Mean speed of sound, by material and method

YbMg2Sb2 (P-3m1)
- calculated, r2SCAN+rVV10: 2.61 km/s
- expt.: 2.786 km/s (polycrystal, 95% dense, 295 K, sing-around ultrasonic)

skutterudite IrSb3
- calculated, r2SCAN: 3.04 km/s
- expt.: 3.015 km/s

half-Heusler ZrCoSb (F-43m)
- calculated, r2SCAN: 3.62 km/s
- expt.: 3.474 km/s (polycrystal, 96% dense, ultrasonic pulse-echo)

Al2SiO5 (Pnnm)
- calculated, r2SCAN: 6.19 km/s
- expt.: 6.204 km/s (measured elastic constants)